{"compound": "Ba3CaTi4O12", "space_group": "Im-3m", "method": "SevenNet-0 (machine-learned potential)", "volume [Å^3/atom]": 12.8}
{"compound": "Hf2S2SeTe", "space_group": "Pm", "method": "r2SCAN+D3(BJ)", "volume [Å^3/atom]": 25.2}
{"compound": "CdAl2Se4", "space_group": "C2", "experimental value": "CdAl2Se4 (I-4): volume = 25.20 Å³/atom (diffraction)", "method": "PET-OMat-S+D3(BJ) (machine-learned potential)", "volume [Å^3/atom]": 25.3}
{"compound": "Pb3SiGe4", "space_group": "P-43m", "method": "PET-OMAD-S (machine-learned potential)", "volume [Å^3/atom]": 28.7}
{"compound": "AlGaN2", "space_group": "Cm", "method": "MACE-MPA-0 (machine-learned potential)", "volume [Å^3/atom]": 11.2}
{"compound": "Ge4S2SeTe", "space_group": "Pm", "method": "rev-vdW-DF2", "volume [Å^3/atom]": 23.5}
{"compound": "Au4ZnCd3", "space_group": "R-3m", "method": "AM05", "volume [Å^3/atom]": 17.4}
{"compound": "SnSi5", "space_group": "Cm", "method": "DFT-PBE", "volume [Å^3/atom]": 22.6}
{"compound": "Gd2O2Se", "space_group": "P-3m1", "experimental value": "volume = 17.81 Å³/atom (diffraction)", "method": "DFT-PBEsol", "volume [Å^3/atom]": 17.5}
{"compound": "InTe", "space_group": "P6_3/mmc", "experimental value": "InTe (Fm-3m): volume = 29.22 Å³/atom (diffraction)", "method": "r2SCAN+rVV10", "volume [Å^3/atom]": 35.9}
{"compound": "BaCaHf2O6", "space_group": "I-42m", "method": "MACE-MPA-0+D3(BJ) (machine-learned potential)", "volume [Å^3/atom]": 13.8}
{"compound": "Ta2VN3", "space_group": "P-6", "method": "DFT-PBEsol", "volume [Å^3/atom]": 10.5}
{"compound": "Ag2AlF5", "space_group": "P4/mmm", "method": "PBE+D3(BJ)", "volume [Å^3/atom]": 14.4}
{"compound": "Mo4S5SeTe2", "space_group": "Cm", "method": "r2SCAN+D3(BJ)", "volume [Å^3/atom]": 20.2}
{"compound": "ZrN", "space_group": "Immm", "experimental value": "ZrN (Fm-3m): volume = 11.99 Å³/atom (diffraction)", "method": "DFT-PBE", "volume [Å^3/atom]": 12.1}
{"compound": "AgSb3", "space_group": "Pm-3m", "method": "PET-OMat-S (machine-learned potential)", "volume [Å^3/atom]": 25.6}
{"compound": "Mo3Al", "space_group": "Immm", "method": "DFT-PBEsol", "volume [Å^3/atom]": 15.1}
{"compound": "SnSi2Ge3N8", "space_group": "Pm", "method": "PET-OMat-S (machine-learned potential)", "volume [Å^3/atom]": 12.7}
{"compound": "rock-salt PbSe", "space_group": "Fm-3m", "experimental value": "volume = 28.71 Å³/atom (diffraction)", "method": "TPSS", "volume [Å^3/atom]": 29.5}
{"compound": "Sn", "space_group": "P6_3/mmc", "experimental value": "Sn (I41/amd): volume = 27.06 Å³/atom (298 K, diffraction)", "method": "PET-OMAD-S (machine-learned potential)", "volume [Å^3/atom]": 34.8}
{"compound": "GeSnSSe", "space_group": "R3m", "method": "DFT (r2SCAN)", "volume [Å^3/atom]": 24.8}
{"compound": "MgPbO2", "space_group": "P4mm", "method": "rev-vdW-DF2", "volume [Å^3/atom]": 18.0}
{"compound": "WMoSe3Te", "space_group": "Pmc2_1", "method": "optB88-vdW", "volume [Å^3/atom]": 23.0}
{"compound": "Si3Ge", "space_group": "P-4m2", "method": "DFT (LDA)", "volume [Å^3/atom]": 20.5}
{"compound": "MgAlInTiN4", "space_group": "P3m1", "method": "DFT-PBEsol", "volume [Å^3/atom]": 12.0}
{"compound": "Bi2S2Se", "space_group": "P2/m", "method": "MACE-MPA-0+D3(BJ) (machine-learned potential)", "volume [Å^3/atom]": 26.5}
{"compound": "In2AlGaP2As2", "space_group": "Pm", "method": "SCAN", "volume [Å^3/atom]": 24.0}
{"compound": "TaNbSe8", "space_group": "P422", "method": "SevenNet-l3i5 (machine-learned potential)", "volume [Å^3/atom]": 23.5}
{"compound": "B2 RuAl", "experimental value": "volume = 13.39 Å³/atom (diffraction)", "method": "DFT-PBEsol", "volume [Å^3/atom]": 13.2}
{"compound": "Y3TaO7", "space_group": "Cmcm", "experimental value": "Y3TaO7 (C2221): volume = 13.17 Å³/atom (diffraction)", "method": "DFT-PBEsol", "volume [Å^3/atom]": 12.9}
{"compound": "NbW", "space_group": "Cmmm", "method": "PET-MAD-S 1.6 (machine-learned potential)", "volume [Å^3/atom]": 16.9}
{"compound": "Ca3Sr", "space_group": "Pm-3m", "method": "DFT (LDA)", "volume [Å^3/atom]": 39.6}